First-principles data

Within HSE06+D3(BJ), WNbSSe$_3$ (P3m1) (remark: without LO-TO splitting) is found to have a top zone-centre optical mode of 427 1/cm. VZr$_2$B$_4$ (Immm) (under biaxial strain of +1.2% in the (001) plane) was studied in DFT (r2SCAN) (remark: without LO-TO splitting), where its top zone-centre optical mode equals 878 1/cm. TiV2SiC4 (P3m1) (on the lattice of TiMo2SiC4) was studied in DFT (r2SCAN) (remark: without LO-TO splitting), where its top zone-centre optical mode equals 669 1/cm. Within BEEF-vdW, LiLaSTe (R$\bar{3}$m) (remark: without LO-TO splitting) is found to have a top zone-centre optical mode of 335 1/cm. CdNi$_6$V (P4/mmm) was studied in PET-OMat-S (machine-learned potential) (remark: without LO-TO splitting), where its top zone-centre optical mode equals 285 1/cm. Sc$_3$La (Cmmm) was studied in DFT (PBEsol) (remark: without LO-TO splitting), where its top zone-centre optical mode equals 190 1/cm. AlSc$_3$Si$_2$ (Immm) (+1.12% [100]/[010] shear strain) was studied in hybrid DFT (HSE06) (remark: without LO-TO splitting), where its top zone-centre optical mode equals 380 1/cm. NbLi$_3$S$_3$Te (R3m) (under biaxial strain of +1% in the (0001) plane) was studied in DFT (r2SCAN) (remark: without LO-TO splitting), where its top zone-centre optical mode equals 475 1/cm. Within DFT (PBEsol), GaCu$_8$ (I4/mmm) (in the Pd$_8$Ga lattice) (remark: without LO-TO splitting) is found to have a top zone-centre optical mode of 126 1/cm. Within DFT (PBEsol), VWMo2Si8 (Pmmm) (remark: without LO-TO splitting) is found to have a top zone-centre optical mode of 454 1/cm. V3C2Si (P63/mmc) was studied in PET-MAD-S 1.6 (machine-learned potential) (remark: without LO-TO splitting), where its top zone-centre optical mode equals 683 1/cm. Within DFT-LDA, wurtzite GaAs (P63mc) (+3% biaxial strain in the (11-20) plane, other dimensions held) (remark: without LO-TO splitting) is found to have a top zone-centre optical mode of 254 1/cm. As measured, GaAs (P63mc) has a highest zone-centre phonon of 267 cm⁻¹ (nanostructure, Raman scattering at room temperature). TlK$_2$AsI$_6$ (R3) was studied in r2SCAN+D4 (remark: without LO-TO splitting), where its top zone-centre optical mode equals 131 1/cm. Within DFT (PBEsol), NaPSSe$_2$ (Immm) (remark: without LO-TO splitting) is found to have a top zone-centre optical mode of 513 1/cm. Within DFT (r2SCAN), tetrarooseveltite (BiAsO$_4$) (under biaxial strain of -1.5% in the (110) plane) (remark: without LO-TO splitting) is found to have a top zone-centre optical mode of 818 1/cm. Within DFT-LDA, KRbO (F$\bar{4}$3m) (remark: without LO-TO splitting) is found to have a top zone-centre optical mode of 216 1/cm. Within DFT (PBEsol), MgAgCl3 (P-31m) (+2.4% biaxial strain in the (11-20) plane) (remark: without LO-TO splitting) is found to have a top zone-centre optical mode of 301 1/cm. W$_4$Ta (R$\bar{3}$m) (under biaxial strain of +1% in the (11$\bar{2}$0) plane) was studied in DFT (PBEsol) (remark: without LO-TO splitting), where its top zone-centre optical mode equals 202 1/cm. Ti3AlC (Pm-3m) (-1.2% biaxial strain in the (001) plane) was studied in hybrid DFT (HSE06) (remark: without LO-TO splitting), where its top zone-centre optical mode equals 757 1/cm. Pd$_7$Y (Fm$\bar{3}$m) was studied in SevenNet-l3i5 (machine-learned potential) (remark: without LO-TO splitting), where its top zone-centre optical mode equals 218 1/cm. KRb3Sr4Bi4 (I4mm) (+2.4% biaxial strain in the (001) plane) was studied in hybrid DFT (HSE06) (remark: without LO-TO splitting), where its top zone-centre optical mode equals 140 1/cm. Within DFT (r2SCAN), CdInPTe (R3m) (remark: without LO-TO splitting) is found to have a top zone-centre optical mode of 288 1/cm. delta′-NbN (at 2.5 gigapascals) was studied in DFT (r2SCAN) (remark: without LO-TO splitting), where its top zone-centre optical mode equals 672 1/cm. Within PBEsol+D3(BJ), In2Ga2S3Se (P3m1) (remark: without LO-TO splitting) is found to have a top zone-centre optical mode of 336 1/cm.